Compound  Symmetry  Theory  Result  experiment
CuLa2RbS4  Cmcm, No. 63  r²SCAN  formation energy from the elements -1.95 eV atom⁻¹  -
FePtO4  Cmmm  HSE  Heyd–Scuseria–Ernzerhof (HSE06) energy gap E_g 0.00 eV  -
SnLiNa2  Fm-3m, No. 225  r²SCAN  ρ_calc 2.80 g cm⁻³; decomposition energy ΔE_d (compound minus competing phases) 139 meV/atom; cohesive energy (E_coh) 1.91 eV atom⁻¹; electronic DOS g(E_F) 0.54 per eV per atom  -
ordered ScAs0.25P0.75  R-3m, No. 166  r²SCAN  formation energy from the elements -1.67 eV atom⁻¹  -
C3NCl  P2_1/m, No. 11  r²SCAN+D4  calculated smallest direct gap 4.13 eV  -
BeB3O5F  Pc, No. 7  r²SCAN  net spin moment 0.00 μ_B/atom  -
Sr(SCN)2  C2/c  r²SCAN  cell volume per atom 19.2 A^3/atom  volume = 19.12 Å³/atom (diffraction)
TmMnCo2Si2  Pmn21  r²SCAN  ρ_calc 7.64 g cm⁻³; decomposition energy ΔE_d (compound minus competing phases) 96 meV/atom; electronic DOS g(E_F) 0.38 per eV per atom  -